DFT results

Within HSE06 hybrid DFT, ReTiCa₂O₆ (P2₁/c) is found to have a theoretical smallest valence-to-conduction band separation at the same k-point of 1.75 eV.
Ba4IrO7 (C2) was studied in HSE06 hybrid DFT, where its theoretical smallest valence-to-conduction band separation at the same k-point equals 2.01 eV.
Within HSE06 hybrid DFT, PrSrBaSbO₆ (F4̄3m) (remark: 4f levels left out) is found to have a theoretical smallest valence-to-conduction band separation at the same k-point of 5.33 eV and a theoretical Eg^SOC of 5.33 eV.
Ag2OF2 (I-4m2) was studied in HSE06 hybrid DFT, where its theoretical smallest valence-to-conduction band separation at the same k-point equals 1.64 eV.
AuCo₂Cu₂CaGe₂O₁₂ (Pnnn) was studied in HSE06 hybrid DFT, where its theoretical smallest valence-to-conduction band separation at the same k-point equals 1.85 eV and its ρ_calc equals 7.22 g/cm³.
Al₃NTe₃ (Cm) was studied in r2SCAN+rVV10, where its theoretical smallest valence-to-conduction band separation at the same k-point equals 0.81 eV.
Within r2SCAN+U, RuCr₂BaO₆ (P312) is found to have a theoretical smallest valence-to-conduction band separation at the same k-point of 0.98 eV.
MgC (P4/mmm) was studied in r2SCAN+rVV10, where its theoretical smallest valence-to-conduction band separation at the same k-point equals 1.72 eV.
Within HSE06 hybrid DFT, GeS₂ (I4̄2d) is found to have a theoretical smallest valence-to-conduction band separation at the same k-point of 3.85 eV.
SnBaSb₂S₆ (C2/c) was studied in r2SCAN meta-GGA, where its theoretical smallest valence-to-conduction band separation at the same k-point equals 1.55 eV.
Within HSE06 hybrid DFT, Ni₇O₈ (Fm3̄m) is found to have a theoretical smallest valence-to-conduction band separation at the same k-point of 3.00 eV, a ρ_calc of 6.29 g/cm³ and a decomposition energy (negative if stable) of 15 meV per atom.
HfInAuF₆ (Cmme) was studied in r2SCAN meta-GGA, where its theoretical smallest valence-to-conduction band separation at the same k-point equals 2.55 eV.
Al₂BaI₈ (P4̄n2) was studied in HSE06 hybrid DFT, where its theoretical smallest valence-to-conduction band separation at the same k-point equals 4.45 eV.
ordered Hg₀.₅Cd₀.₅Se (Pna2₁) was studied in r2SCAN+rVV10, where its theoretical smallest valence-to-conduction band separation at the same k-point equals 0.22 eV.
Within HSE06 hybrid DFT, V₃SrK₃O₃H₉F₂₃ (P3) is found to have a theoretical smallest valence-to-conduction band separation at the same k-point of 5.31 eV, a ρ_calc of 2.21 g/cm³ and a decomposition energy (negative if stable) of 26 meV per atom.
MgBePN3 (Cc) was studied in r2SCAN meta-GGA, where its theoretical smallest valence-to-conduction band separation at the same k-point equals 3.92 eV.
LiTaO3 (Pnma) was studied in r2SCAN meta-GGA, where its theoretical smallest valence-to-conduction band separation at the same k-point equals 3.18 eV. In experiments on LiTaO3 (R3c), the smallest direct gap is 4.9 eV (298 K).
Re₂CaBaO₆ (P4₂/nmc) was studied in HSE06 hybrid DFT, where its theoretical smallest valence-to-conduction band separation at the same k-point equals 2.65 eV, its ρ_calc equals 8.59 g/cm³ and its decomposition energy (negative if stable) equals 56 meV per atom.
Zn₂Ba₃O₅ (Pbcn) was studied in r2SCAN meta-GGA, where its theoretical smallest valence-to-conduction band separation at the same k-point equals 3.16 eV.
Pb₃TlO₃F (Pm) was studied in r2SCAN+rVV10, where its theoretical smallest valence-to-conduction band separation at the same k-point equals 2.09 eV.
ZrCO₄ (P1̄) was studied in r2SCAN+rVV10, where its theoretical smallest valence-to-conduction band separation at the same k-point equals 4.29 eV.
SnTeS4 (P2/m) was studied in r2SCAN+rVV10, where its theoretical smallest valence-to-conduction band separation at the same k-point equals 1.30 eV.
Within HSE06 hybrid DFT, MgBa₂C₆O₆N₆ (R3̄) is found to have a theoretical smallest valence-to-conduction band separation at the same k-point of 5.69 eV.
ZrO₂ (C2/m) was studied in HSE06 hybrid DFT, where its theoretical smallest valence-to-conduction band separation at the same k-point equals 6.29 eV and its theoretical Eg^SOC equals 6.03 eV. As measured, ZrO2 (monoclinic, P21/c) has a smallest direct gap of 5.3 eV (electron energy loss spectroscopy). As measured, ZrO2 (phase not stated) has a band gap of 5.8 eV.
Within HSE06 hybrid DFT, InErCs₂Br₆ (Fm3̄m) (remark: 4f levels left out) is found to have a theoretical smallest valence-to-conduction band separation at the same k-point of 3.50 eV and a theoretical Eg^SOC of 3.44 eV.
Bi₂Au₃Cs₃ (Cmcm) was studied in HSE06 hybrid DFT, where its theoretical smallest valence-to-conduction band separation at the same k-point equals 1.52 eV and its theoretical Eg^SOC equals 1.37 eV.
Within r2SCAN meta-GGA, TeO₃ (C2) is found to have a theoretical smallest valence-to-conduction band separation at the same k-point of 1.02 eV.
Within r2SCANh, SrNa₂Ge (Fm3̄m) is found to have a theoretical smallest valence-to-conduction band separation at the same k-point of 0.67 eV, a ρ_calc of 3.35 g/cm³ and a decomposition energy (negative if stable) of 175 meV per atom.
wolframite-type NbScO₄ was studied in HSE06 hybrid DFT, where its theoretical smallest valence-to-conduction band separation at the same k-point equals 5.17 eV. In the lab, it shows a band gap of 4.8 eV (monoclinic wolframite-type, powder, UV-vis diffuse reflectance).
CdBiO₂Br (I4mm) was studied in HSE06 hybrid DFT, where its theoretical smallest valence-to-conduction band separation at the same k-point equals 2.91 eV.
Within HSE06 hybrid DFT, InMgAsTe (Pmn2₁) is found to have a theoretical smallest valence-to-conduction band separation at the same k-point of 1.58 eV.
Zr₃SiO₈ (I4̄2m) was studied in HSE06 hybrid DFT, where its theoretical smallest valence-to-conduction band separation at the same k-point equals 5.86 eV.